orthorhombic Mo1 S8 Ta2 Zr1 [Pmm2, orthorhombic] was studied in r2SCAN+D3(BJ), where its atomic volume equals 19.9 Å³ per atom.
Within PBEsol, orthorhombic copper indium sulfide (CuInS2) [Pna2_1, orthorhombic] is found to have an atomic volume of 20.7 Å³ per atom. In the lab, CuInS2 (I-42d) shows a volume of 21.22 Å³/atom (diffraction).
Within PET-OMat-S (machine-learned potential), ScNiLiAl [Imm2] is found to have an atomic volume of 14.8 Å³ per atom.
SrPt4Sb4P2 [Cc] was studied in PBEsol, where its atomic volume equals 21.6 Å³ per atom.
rhombohedral Al1 N1 Zr2 [R-3m, rhombohedral] was studied in PBEsol, where its atomic volume equals 16.1 Å³ per atom.
Within PET-OMAD-S (machine-learned potential), rhombohedral Rh3 Sn4 [R-3m, rhombohedral] is found to have an atomic volume of 19.7 Å³ per atom.
Within HSE06, orthorhombic Al3 Li1 Ni3 Sc3 Zn2 [Imm2, orthorhombic] is found to have an atomic volume of 14.7 Å³ per atom.
Hf3TaS2Se6 [P2/m] was studied in HSE06+D3(BJ), where its atomic volume equals 22.1 Å³ per atom.
tetragonal Au2 Sn2 Sr1 [P4/nmm, tetragonal] was studied in r2SCAN, where its atomic volume equals 25.2 Å³ per atom.
tetragonal Al2 Co1 Hf1 Ir2 Ti2 [P-4m2, tetragonal] was studied in PBEsol, where its atomic volume equals 14.6 Å³ per atom.
hexagonal Pt1 Sn1 U1 [P-62m, hexagonal] was studied in PET-OMat-S (machine-learned potential), where its atomic volume equals 22.2 Å³ per atom. As measured, Pt1 Sn1 U1 (F-43m) has a volume of 24.14 Å³/atom (diffraction).
tetragonal Hg1 Pb4 Se4 Te1 [I4mm, tetragonal] was studied in r2SCAN, where its atomic volume equals 29.8 Å³ per atom.
Within PET-OMAD-S+D3(BJ) (machine-learned potential), orthorhombic Al4 In1 P4 Sb1 [Imm2, orthorhombic] is found to have an atomic volume of 22.2 Å³ per atom.
orthorhombic C1 V3 [Pnma, orthorhombic] was studied in SevenNet-l3i5 (machine-learned potential), where its atomic volume equals 10.9 Å³ per atom.
orthorhombic As1 Ba2 Mg2 O1 P1 [Cmcm, orthorhombic] was studied in HSE06, where its atomic volume equals 23.0 Å³ per atom.
Within PBEsol, tetragonal Fe2 Si2 U1 [I4/mmm, tetragonal] is found to have an atomic volume of 13.9 Å³ per atom.